{"compound": "monoclinic VNi3GeSi3", "space_group": "Pm, monoclinic", "method": "PET-OMat-S (machine-learned potential)", "cell volume per atom [Å^3/atom]": 13.0}
{"compound": "orthorhombic ordered W0.5Mo0.5", "space_group": "Cmme, orthorhombic", "system": "+2% biaxial strain in the (010) plane", "method": "DFT (PBE)", "cell volume per atom [Å^3/atom]": 16.3}
{"compound": "CuPt-ordered InP0.5As0.5", "method": "GFN1-xTB (tight binding)", "cell volume per atom [Å^3/atom]": 27.2}
{"compound": "tetragonal Mg6Zn2CN", "space_group": "P4/mmm, tetragonal", "method": "PET-OMat-S (machine-learned potential)", "cell volume per atom [Å^3/atom]": 16.4}
{"compound": "orthorhombic Hf2Ti7", "space_group": "Amm2, orthorhombic", "method": "AM05", "cell volume per atom [Å^3/atom]": 17.6}
{"compound": "rhombohedral CoNi3Si8", "space_group": "R-3m, rhombohedral", "method": "r²SCAN+rVV10", "cell volume per atom [Å^3/atom]": 12.7}
{"compound": "TaNbW2O8", "space_group": "Cmm2", "system": "+2% biaxial strain in the (010) plane", "method": "r2SCAN meta-GGA", "remark": "doubtful: the cells may differ in a second way, such as a distortion that only some of them made, so their differences needn't come from the stated change", "cell volume per atom [Å^3/atom]": 11.8}
{"compound": "trigonal ordered Ga0.5Al0.5N", "space_group": "P3m1, trigonal", "system": "+2% biaxial strain in the (11-20) plane", "method": "DFT (PBE)", "cell volume per atom [Å^3/atom]": 11.8}
{"compound": "monoclinic CoPt2NiSi4", "space_group": "Pm, monoclinic", "system": "-1% biaxial strain in the (010) plane", "method": "rev-vdW-DF2", "cell volume per atom [Å^3/atom]": 13.5}
{"compound": "fluorite-type MgF2", "space_group": "Fm-3m, cubic", "method": "PBEsol+D3(BJ)", "cell volume per atom [Å^3/atom]": 10.0, "measured": "MgF2 (P42/mnm): volume = 10.73 Å³/atom (diffraction)"}
{"compound": "SnSi2O6", "space_group": "C222", "system": "+3% biaxial strain in the (100) plane", "method": "DFT (PBE)", "cell volume per atom [Å^3/atom]": 17.1}
{"compound": "4H-SiC", "space_group": "P63mc, hexagonal", "system": "+3% biaxial strain in the (0001) plane", "method": "MACE-MPA-0 (machine-learned potential)", "cell volume per atom [Å^3/atom]": 11.2, "measured": "unstrained SiC (R3m): volume = 10.33 Å³/atom (diffraction)"}
{"compound": "trigonal In9Ga3Se6TeS5", "space_group": "P31m, trigonal", "system": "-3% biaxial strain in the (0001) plane", "method": "PBE+D3(BJ)", "cell volume per atom [Å^3/atom]": 26.5}
{"compound": "cubic In2O", "space_group": "Pn-3m, cubic", "method": "DFT (PBE)", "cell volume per atom [Å^3/atom]": 22.1}
{"compound": "zinc-blende GaAs", "space_group": "F-43m", "method": "DFT (PBE)", "cell volume per atom [Å^3/atom]": 23.7, "measured": "volume = 22.59 Å³/atom (diffraction)"}
{"compound": "hexagonal ordered Nb0.8Ta0.2N", "space_group": "P-6m2, hexagonal", "method": "DFT (PBEsol)", "cell volume per atom [Å^3/atom]": 10.6}
{"compound": "orthorhombic K2Te3", "space_group": "Pnma, orthorhombic", "method": "DFT (PBEsol)", "cell volume per atom [Å^3/atom]": 36.5, "measured": "volume = 38.32 Å³/atom (diffraction)"}
{"compound": "tetragonal Na4MgAg", "space_group": "I422, tetragonal", "method": "WC", "cell volume per atom [Å^3/atom]": 28.9}
{"compound": "NaBaZrBiO6", "space_group": "F-43m", "system": "+1% biaxial strain in the (001) plane", "method": "PET-OMat-S (machine-learned potential)", "cell volume per atom [Å^3/atom]": 15.2}
{"compound": "ErGa3", "space_group": "Pm-3m", "system": "at 5 GPa", "method": "AM05+U", "cell volume per atom [Å^3/atom]": 17.1, "measured": "ErGa3 (Pm-3m) at ambient pressure: volume = 18.67 Å³/atom (diffraction)"}
{"compound": "ThC12", "space_group": "Fm-3m", "method": "r2SCAN meta-GGA", "cell volume per atom [Å^3/atom]": 7.5}
{"compound": "tetragonal Mo5Ge3", "space_group": "I4/mcm, tetragonal", "system": "-0.8% biaxial strain in the (001) plane", "method": "DFT (PBE)", "cell volume per atom [Å^3/atom]": 15.1}
{"compound": "tetragonal CuO", "space_group": "P42/mmc, tetragonal", "system": "at 8 GPa", "method": "DFT (PBE)", "cell volume per atom [Å^3/atom]": 10.6, "measured": "CuO (C2/c) at ambient pressure: volume = 10.13 Å³/atom (diffraction)"}
{"compound": "monoclinic WMoN3F3", "space_group": "Cm, monoclinic", "method": "DFT (PBEsol)", "cell volume per atom [Å^3/atom]": 15.2}
{"compound": "Tl2SiSe3", "space_group": "P-1", "method": "PET-OMAD-S (machine-learned potential)", "cell volume per atom [Å^3/atom]": 28.3}
{"compound": "cubic LiCaHfNbO6", "space_group": "F-43m, cubic", "method": "DFT (PBEsol)", "cell volume per atom [Å^3/atom]": 12.8}
{"compound": "orthorhombic Ti3Cu2Al", "space_group": "Pmmn, orthorhombic", "system": "+1.6% uniaxial strain along [010]", "method": "EAM (force field)", "remark": "doubtful: it relaxed to a cell whose proportions differ from the given one's by over 8%", "cell volume per atom [Å^3/atom]": 15.7}
{"compound": "rhombohedral ordered Sn0.4Ge0.2Si0.4", "space_group": "R3m, rhombohedral", "system": "+2% biaxial strain in the (0001) plane", "method": "PET-MAD-S 1.6 (machine-learned potential)", "cell volume per atom [Å^3/atom]": 27.2}
{"compound": "Co", "space_group": "Fm-3m", "method": "r2SCAN meta-GGA", "cell volume per atom [Å^3/atom]": 10.9, "measured": "volume = 11.17 Å³/atom (diffraction)"}
{"compound": "tetragonal HfZr2GeO8", "space_group": "P-4m2, tetragonal", "system": "at 2.5 GPa", "method": "DFT (PBE)", "cell volume per atom [Å^3/atom]": 11.1}
{"compound": "monoclinic TaVS5", "space_group": "Pm, monoclinic", "system": "at 12 GPa", "method": "DFT (PBEsol)", "cell volume per atom [Å^3/atom]": 15.4}
{"compound": "monoclinic IrRh2Al3", "space_group": "C2/m, monoclinic", "method": "PET-OMat-S (machine-learned potential)", "cell volume per atom [Å^3/atom]": 13.6}